{"formula": "TaNb₃Ti₂C₃", "sg": "P3m1", "xc": "DFT-r2SCAN", "mass per unit volume [g/cc]": 7.966, "mean nearest-neighbor separation [Å]": 2.167, "length of lattice vector a [Å]": 3.099, "lattice constant c [Å]": 14.82, "mean distance d_avg of the 3 nearest atoms from the Ti site [Å]": 2.144}
{"formula": "Ti₂AgAl₃", "sg": "R3̄m", "xc": "SevenNet-0 (machine-learned potential)", "arithmetic mean of the Voigt and Reuss shear moduli [GPa]": 46.37, "isotropic Young's modulus in the Voigt–Reuss–Hill (VRH) scheme [GPa]": 122.8, "elastic constant C11 [GPa]": 181.3, "elastic constant C12 [GPa]": 83.47, "elastic constant C13 [GPa]": 78.95, "elastic constant C33 [GPa]": 204.8}
{"formula": "InGa₂PAs₂", "sg": "I4̄m2", "xc": "PBEsol+D3", "average volume per atom [Å^3/atom]": 23.5}
{"formula": "ScCuIn", "sg": "P63/mmc", "xc": "DFT-r2SCAN", "elastic constant C33 [GPa]": 108.0, "elastic constant C44 [GPa]": 51.25, "directionally averaged bare plasma frequency [eV]": 5.295, "basal-plane Drude plasma energy ħω_p [eV]": 4.362, "c-axis Drude plasma frequency [eV]": 6.785, "bulk resistivity × MFP, directional mean [10⁻¹⁶ Ω m²]": 10.68}
{"formula": "TiRh₅", "sg": "Cmmm", "xc": "DFT-r2SCAN", "average volume per atom [Å^3/atom]": 13.9}
{"formula": "HfTi2S6", "sg": "C2/m", "xc": "HSE06+D3(BJ)", "maximum phonon frequency at Γ (simulation cell) [cm^-1]": 391.8}
{"formula": "AlSnO₃", "sg": "P3̄1m", "xc": "PET-MAD-S 1.6 (machine-learned potential)", "average volume per atom [Å^3/atom]": 13.9}
{"formula": "molybdenum diarsenide", "sg": "P6̄m2", "xc": "DFT-r2SCAN", "average volume per atom [Å^3/atom]": 19.0, "measured": "MoAs2 (C2): volume 16.77 Å³/atom (diffraction)"}
{"formula": "Na₄H₃F", "sg": "I4/mmm", "xc": "DFT-r2SCAN", "E_form [eV/atom]": -0.95}
{"formula": "MgS2", "sg": "Pnnm", "xc": "SCAN0", "computed smallest valence-to-conduction band gap at the same k-point [eV]": 4.062}
{"formula": "ordered Sn₀.₅Ge₀.₂₅Si₀.₂₅", "sg": "Cm", "xc": "mBEEF", "DOS within ~0.2 eV of E_F [states/eV per atom]": 0.387}
{"formula": "Ba₂RuBO₆", "sg": "Fm3̄m", "xc": "DFT-PBEsol", "remark": "not the ground state", "DOS within ~0.2 eV of E_F [states/eV per atom]": 0.448, "spin polarization near the Fermi level [%]": 9.00, "highest spin moment of any atom [μB]": 1.033}
{"formula": "BaNi2P2", "sg": "I4/mmm", "case": "+3.6% biaxial strain in the (001) plane", "xc": "CHGNet 0.3.0 (machine-learned potential)", "remark": "without LO-TO splitting", "highest Γ-point phonon frequency [cm^-1]": 223}
{"formula": "Zr₂HfN₃", "sg": "Immm", "case": "constrained to the Zr₂NbN₃ lattice", "xc": "DFT-r2SCAN", "DOS within ~0.2 eV of E_F [states/eV per atom]": 0.305, "directionally averaged bare plasma frequency [eV]": 8.337, "bulk resistivity × MFP, directional mean [10⁻¹⁶ Ω m²]": 7.244}
{"formula": "Pb₄SSe₂Te", "sg": "R3m", "xc": "GFN1-xTB (tight binding)", "lowest zone-centre optic mode frequency (negative when imaginary) [cm^-1]": 35.49}
{"formula": "SrZn₄S₅", "sg": "C2/m", "xc": "MACE-MPA-0 (machine-learned potential)", "E_form [eV/atom]": -0.78}